Computed values

* SmPd3B (space group Pm-3m): PBEsol theoretical band gap 0.00 eV
* Pd₇Cd (space group No. 225), -1.2% biaxial strain in the (110) plane: HSE06 theoretical band gap 0.00 eV
* AlSiO3 (space group P-31m), +1.5% biaxial strain in the (0001) plane: QSGW theoretical band gap 8.98 eV
* Pt5GeP (space group P4/mmm), on the lattice of Pt5SnP: r²SCAN theoretical band gap 0.00 eV
* Ti₃SnN (space group No. 63): HISS theoretical band gap 0.00 eV
* wurtzite-stannite Cu₂ZnGeS₄: HSE06 theoretical band gap 1.91 eV [observed: band gap 2.25 eV (wurtz-stannite, direct)]
* Ge₂Sb₄SeTe₇ (space group No. 6): evGW@r2SCAN (remark: doubtful) theoretical band gap 0.41 eV
* Zn6MnO8 (space group Fm-3m): B3LYP theoretical band gap 3.73 eV
* TiPt₂S₂Se₄ (space group No. 164), -1% biaxial strain in the (0001) plane: LAK theoretical band gap 0.00 eV
* TiTe (space group No. 109): HSE06 theoretical band gap 0.00 eV
* TiSiC₂ (space group No. 160), R3m order with 50% unlike pairs: HSE06 theoretical band gap 2.10 eV
* MgSn₄Se₅ (space group No. 87): HSE06 theoretical band gap 0.63 eV
* Co₂AlGa₂ (space group No. 164), on the lattice of Co2AlSi2: HSE06 theoretical band gap 0.00 eV
* hcp Ni (space group No. 194): PBEsol+SOC theoretical band gap 0.00 eV [observed: Ni (Fm-3m): band gap 0 eV (a metal, no gap)]
* In₂PbMo₂O₈ (space group No. 166): OFR2 theoretical band gap 2.32 eV
* monoclinic Cu₂GeS₃, +1.12% shear strain between [001] and [010]: HSE06 theoretical band gap 1.44 eV [observed: unstrained Cu2GeS3 (Cc): band gap 1.59 eV (exciton photoluminescence)]